SiO2 [Pmma] / r2SCAN shifted to the HSE06 gap / energy at which direct absorption first reaches 1 per micrometre: 9.12 eV / calculated blueshift of the absorption onset from the bandgap: 1.92 eV / energy at which direct absorption first reaches 10 per micrometre: 9.51 eV / direct optical absorption coefficient α at λ = 589 nm: 0.00 per μm / η$_{max}$ of an ideal 0.5 μm thick solar cell (direct transitions only): 0.0 %
monoclinic InGaSn$_3$ [No. 11] / r²SCAN / perceptual lightness L*: 92 / CIE a*: 0.00 / CIE b*: 0.00 / C* value in CIELAB color space: 0.00
hexagonal Ti$_5$CSb$_3$ [No. 193] / r²SCAN / perceptual lightness L*: 76 / CIE a*: -1 / CIE b*: 3 / C* value in CIELAB color space: 3
tetragonal BaHfS$_3$ [No. 127] / r2SCAN + spin-orbit coupling / magnitude of the valence-band spin splitting: 0.00 meV / valence-band spin-splitting coefficient α: 0.00 eV Å / spin splitting Δ$_{CB}$: 0.00 meV / coefficient α of the linear-in-k spin splitting in the conduction band: 0.00 eV Å
tetragonal CuMg$_2$GaSe$_4$ [No. 121] / r²SCAN / mean atoms-in-molecules (AIM) charge on Cu: 0.43 e / mean atoms-in-molecules (AIM) charge on Mg: 1.64 e / mean atoms-in-molecules (AIM) charge on Ga: 1.10 e / mean atoms-in-molecules (AIM) charge on Se: -1.20 e
Cs2EuP2O7 [C2/c] / r²SCAN / electron DOS effective mass: 0.30 m₀ / conduction-band effective DOS at 300 K: 4.2e+18 cm⁻³ / energy difference from the first conduction band to the next with the same spin: 0.71 eV / ΔE from CBM to opposite-spin CBM: 0.18 eV / density of states effective mass of holes: 36 m₀ / valence band effective density of states N$_v$ at 300 K: 5.4e+21 cm⁻³
triclinic C$_{16}$H$_{18}$RuS$_2$ [No. 2] / r2SCAN+rVV10 / mean atomic volume: 9.3 Å3/atom
rhombohedral K$_2$TlYF$_6$ [No. 146] / r²SCAN / EFG V$_{zz}$ (Tl): 4.31 ×10²¹ V/m² / η of the EFG at Tl: 0.00 / EFG V$_{zz}$ (Y): 1.89 ×10²¹ V/m² / η of the EFG at Y: 0.00
ScCu2Zn5 [Immm] / r²SCAN / ħω_p: 5.94 eV / square root of the mean-square Fermi velocity: 7.43 ×10⁵ m/s / ρ$_{0λ}$ product: 11.2 ×10⁻¹⁶ Ω m² / ω$_p$,min: 5.42 eV / ω$_p$,max: 6.44 eV / ρ$_{0λ}$ along the best axis: 10.2 ×10⁻¹⁶ Ω m²
C54 TiSi$_2$ [No. 70] / r²SCAN / ⟨ε$_2$^inter⟩ (800–2500 nm): 21
MgNiPd4Ga2 [P4/mmm] / r²SCAN / ħω_p: 3.60 eV / square root of the mean-square Fermi velocity: 6.12 ×10⁵ m/s / ρ$_{0λ}$ product: 24.8 ×10⁻¹⁶ Ω m² / ω$_p$,min: 3.40 eV / ω$_p$,max: 3.96 eV / ρ$_{0λ}$ along the best axis: 23.0 ×10⁻¹⁶ Ω m²
monoclinic La$_3$RhIr [No. 12] / r²SCAN / elastic stiffness C46: 3.4 GPa
orthorhombic Cs$_3$RbOCl$_2$ [No. 71] / HSE / calculated band gap E$_g$: 1.69 eV
Mg2(SeO3)F2 [Pnma] / r²SCAN / compression modulus: 78 GPa
rhombohedral CoSnO$_3$ [No. 148] / r2SCAN+U / total magnetic moment per atom: 0.00 μ_B/atom
tetragonal Ca$_2$Pd$_4$GaSn$_3$ [No. 115], 119Sn Mössbauer spectrum / r²SCAN / average isomer shift relative to CaSnO$_3$ or SnO$_2$: 1.78 mm/s
monoclinic NaTlCo$_2$Cl$_6$ [No. 15] / r2SCAN+U+rVV10 / average QTAIM atomic volume of Na: 10.2 Å^3 / average QTAIM atomic volume of Tl: 30.8 Å^3 / average QTAIM atomic volume of Co: 12.8 Å^3 / average QTAIM atomic volume of Cl: 32.4 Å^3
monoclinic Na$_2$ZnSi$_3$O$_8$ [No. 4] / r2SCAN shifted to the HSE06 gap / energy at which direct absorption first reaches 1 per micrometre: 6.26 eV / calculated blueshift of the absorption onset from the bandgap: 0.34 eV / energy at which direct absorption first reaches 10 per micrometre: 7.53 eV / direct optical absorption coefficient α at λ = 589 nm: 0.00 per μm / η$_{max}$ of an ideal 0.5 μm thick solar cell (direct transitions only): 0.0 %
Ca6Ag2P [P21/c] / r²SCAN / mean atoms-in-molecules (AIM) charge on Ca: 1.19 e / mean atoms-in-molecules (AIM) charge on Ag: -2.49 e / mean atoms-in-molecules (AIM) charge on P: -2.19 e
hexagonal BaCuGe [No. 187] / r²SCAN / interband part of Im ε(ω) at a photon energy of 3 eV: 4.5 / interband part of Im ε(ω) at a photon energy of 5 eV: 6.9
tetragonal copper metaborate [I-42d, #122] / r2SCAN + spin-orbit coupling / spin-only magnetisation: 0.13 T
NiAs-type BeTe [No. 194] / r²SCAN / G: 14.6 GPa / Young's modulus: 41.0 GPa / Poisson's ratio (μ): 0.40 / theoretical density: 5.84 g/cc / incompressibility K: 69.2 GPa / universal anisotropic index: 8.1 [experimental value: BeTe (zinc blende (B3), F-43m): bulk modulus 66.8 GPa (powder, 300 K); BeTe (zincblende, F-43m): density 5.09 g/cm³ (calculated density)]
tetragonal HfAgGe [No. 139] / r²SCAN / Re ε$_r$ at 633 nm wavelength: 3.7 / dielectric loss factor ε″ at 633 nm wavelength: 20
La2Rh3Ge [R-3m] / r²SCAN / perceptual lightness L*: 78 / CIE a*: 1 / CIE b*: 3 / C* value in CIELAB color space: 3
monoclinic EuSnI$_4$ [No. 10] / r2SCAN+rVV10 / valence band edge splitting ΔE$_v$ between spin channels: 1.90 eV / opposite-spin CBM relative to the overall CBM: 0.04 eV
monoclinic AgSiTeO$_6$ [No. 15] / r²SCAN / EFG V$_{zz}$ (Ag): -14.3 ×10²¹ V/m² / η of the EFG at Ag: 0.23 / EFG V$_{zz}$ (Si): -2.04 ×10²¹ V/m² / η of the EFG at Si: 0.31 / EFG V$_{zz}$ (Te): 7.86 ×10²¹ V/m² / η of the EFG at Te: 0.12
orthorhombic Pr$_5$Si$_3$N$_9$ [No. 64] / r²SCAN / energy offset between the first and second valence bands: 0.00 eV
trigonal Np$_2$H$_2$SeS [No. 164] / HSE / calculated band gap E$_g$: 1.36 eV
hexagonal Zr$_3$Cu$_4$P$_2$ [No. 189] / r²SCAN / average QTAIM atomic volume of Zr: 13.9 Å^3 / average QTAIM atomic volume of Cu: 13.6 Å^3 / average QTAIM atomic volume of P: 19.0 Å^3
orthorhombic CsAgThS$_3$ [No. 63] / HSE / calculated minimum vertical gap between the valence and conduction bands: 3.35 eV / calculated band gap including spin-orbit coupling: 3.32 eV / calculated lowest direct bandgap including spin-orbit interaction: 3.35 eV
rhombohedral Ba$_2$Mg(BO$_3$)$_2$ [No. 166] / HSE / calculated minimum vertical gap between the valence and conduction bands: 6.61 eV / calculated band gap including spin-orbit coupling: 6.61 eV
Mg2Pd5InSi2 [P4/mbm] / r²SCAN / Pd 4d electron count per atom (filled states): 9.4 / DOS-weighted average of E − E$_F$ over occupied Pd 4d states: -3.75 eV / In 5s electron count per atom (filled states): 1.2 / DOS-weighted average of E − E$_F$ over occupied In 5s states: -6.48 eV / In 5p electron count per atom (filled states): 2.4 / DOS-weighted average of E − E$_F$ over occupied In 5p states: -3.18 eV